First-principles data

At the AM05 level, MgIn₂GeO₆ (space group R3, No. 146) shows a V/N of 11.2 Å³/atom. According to r2SCAN+D3(BJ), Ru2Ti2CN (space group Pm) has a V/N of 11.6 Å³/atom. According to r2SCAN+rVV10, VNi₂Al (space group Fm-3m, No. 225) has a V/N of 11.8 Å³/atom. At the r2SCAN level, Pb4Cd2Se5Te (space group P-3m1) shows a V/N of 28.1 Å³/atom. At the HSE06+D3(BJ) level, cadmium dibromide (space group P3m1, No. 156) shows a V/N of 28.0 Å³/atom. According to HSE06, MgGeAs2 (space group I-42d) has a V/N of 24.6 Å³/atom. According to MACE-MPA-0 (machine-learned potential), Rb₂MnI₄ (space group I4/mmm, No. 139) has a V/N of 45.0 Å³/atom. According to vdW-DF3-opt1, RhPt₂Ge₂ (space group P-3m1, No. 164) has a V/N of 16.4 Å³/atom. Experiment gives unstrained Cu3Sn (Pmmn) a volume of 14.05 Å³/atom (diffraction). According to MACE-MPA-0 (machine-learned potential), epsilon-Cu₃Sn (space group Pmmn, No. 59) (-2.4% equibiaxial strain in (010)) has a V/N of 14.2 Å³/atom. According to r2SCAN, Sc₂Hf₂O₇ (space group Fd-3m, No. 227) has a V/N of 12.0 Å³/atom. According to SCAN+rVV10, B2 caesium bromide has a V/N of 38.9 Å³/atom. According to r2SCAN, CuSn₂ (space group I4/mcm, No. 140) has a V/N of 20.8 Å³/atom. According to MACE-MPA-0 (machine-learned potential), CaLaPt4 (space group F-43m) has a V/N of 19.8 Å³/atom. According to r2SCAN, YPtAg (space group Cmcm, No. 63) has a V/N of 20.4 Å³/atom. According to MACE-MPA-0 (machine-learned potential), ScSbSe (space group P4/nmm, No. 129) (+1.5% [001] uniaxial strain) has a V/N of 24.5 Å³/atom. According to HSE03, Ta₄Mo (space group R-3m, No. 166) has a V/N of 17.5 Å³/atom.